{"formula": "MgCs2H4", "sg": "I4/mmm", "case": "uniaxial strain ε = -0.8% along [100]", "xc": "HSE06 hybrid DFT", "length of lattice vector c [Å]": 14.99, "calculated density [g/cm³]": 3.541, "mean nearest-neighbour (NN) spacing [Å]": 2.312, "minimum first-shell distance around Mg [Å]": 1.943, "longest Mg–neighbour distance in the first coordination sphere [Å]": 2.156, "mean transverse strain ε_trans [%]": 0.180, "experiment": "unstrained MgCs2H4 (I4/mmm): a = 4.326, c = 14.76 Å (X-ray and neutron powder diffraction at ambient conditions)"}
{"formula": "Au2AgZn", "sg": "P4/mmm", "case": "at 6 GPa", "xc": "r2SCAN meta-GGA", "remark": "doubtful: two programs disagree under PBEsol", "length of lattice vector c [Å]": 7.171}
{"formula": "Zr2BiNaO6", "sg": "R3", "xc": "HSE06 hybrid DFT", "remark": "doubtful: two programs disagree under PBEsol", "length of lattice vector c [Å]": 14.42}
{"formula": "Sn2Pb3S3Se2", "sg": "R3m", "xc": "r2SCAN meta-GGA", "remark": "doubtful: the cell's symmetry or starting geometry may have kept it from a lower structure", "length of lattice vector c [Å]": 51.89, "mean nearest-neighbour (NN) spacing [Å]": 2.967, "minimum first-shell distance around Se [Å]": 3.004, "longest Se–neighbour distance in the first coordination sphere [Å]": 3.072}